{"compound": "Hg2STe", "space_group": "P-4m2", "system": "Br substituting for S, under -0.5% of biaxial strain in the (001) plane, 12.5% Br", "method": "DFT (PBE)", "lattice constant a [Å]": 4.461, "lattice constant c [Å]": 6.475, "mean distance from the doped site to its 4 nearest neighbours [Å]": 3.122, "change in volume per atom [%]": 2.017}
{"compound": "C54-TiSi₂(100)", "system": "8.4 Å slab", "method": "RPBE", "density of states within about 0.2 eV of the Fermi level [states/eV per atom]": 0.637}
{"compound": "Zn2SSe", "space_group": "P3m1", "system": "neutral Zn vacancy (site 1 of 6), 36-atom cell, from the pure elements", "method": "PET-OMat-S (machine-learned potential)", "formation energy [eV]": 2.87}
{"compound": "r-BN", "space_group": "R3m", "system": "freestanding sheet, 2-layer", "method": "DFT-LDA", "remark": "doubtful", "electron affinity [eV]": 1.81, "measured": "BN (cubic, F-43m): electron affinity -0.3 eV"}
{"compound": "titanium tungsten aluminum carbide TiWAlC", "space_group": "P-3m1", "system": "neutral Cᵢ defect, 32-atom supercell", "method": "PW91", "density of states within about 0.4 eV of the Fermi level [states/eV per atom]": 0.378}
{"compound": "lautite (CuAsS)", "system": "(100) slab, 5.6 Å slab", "method": "r2SCAN meta-GGA", "surface energy [J/m2]": 0.46}
{"compound": "magnesium vanadium oxide MgV₂O₆", "space_group": "C2/m", "method": "r2SCAN meta-GGA", "formation energy [eV/atom]": -2.66, "measured": "formation enthalpy -2202 kJ/mol, or -2.536 eV/atom (298 K)"}
{"compound": "Ga₂AlAsSb₂(100)", "space_group": "Imm2", "system": "8.6 Å slab", "method": "HSE06@PBE", "calculated smallest direct gap [eV]": 1.078}
{"compound": "calcium palladium silicide CaPd₂Si₂", "space_group": "I4/mmm", "system": "As_Si defect, 1/10 substitution", "method": "SCAN", "density of states within about 0.4 eV of the Fermi level [states/eV per atom]": 0.473}
{"compound": "α-SnSe", "system": "freestanding sheet, 1-layer slab", "method": "rev-vdW-DF2", "calculated band gap [eV]": 0.94, "measured": "SnSe (alpha phase, Pnma): band gap 1.4 eV (few layers, film, 6 layers, 4.2 K, scanning tunneling spectroscopy)"}
{"compound": "PdCu7", "space_group": "Pmmm", "system": "neutral Cu-on-Pd antisite, 32-atom cell", "method": "WC", "density of states within about 0.4 eV of the Fermi level [states/eV per atom]": 0.286}
{"compound": "ordered Sn₀.₅Ge₀.₅Bi₂Te₄", "space_group": "C2/m", "system": "freestanding sheet, 1-layer slab", "method": "GLLB-SC", "calculated band gap [eV]": 1.26}
{"compound": "γ-TeO₂(010)", "system": "10.2 Å slab", "method": "DFT (PBE)", "surface energy [J/m2]": 0.28}
{"compound": "ordered In₀.₅Al₀.₅As₀.₂₅Sb₀.₇₅", "space_group": "R3m", "method": "DFT-LDA", "lattice constant a [Å]": 4.367, "lattice constant c [Å]": 42.90}
{"compound": "ordered Ta₀.₆Nb₀.₄C", "space_group": "R-3m", "method": "r2SCAN meta-GGA", "density of states within about 0.4 eV of the Fermi level [states/eV per atom]": 0.320}
{"compound": "GaBSb2", "space_group": "P3m1", "method": "DFT (PBEsol)", "density of states within about 0.2 eV of the Fermi level [states/eV per atom]": 0.107}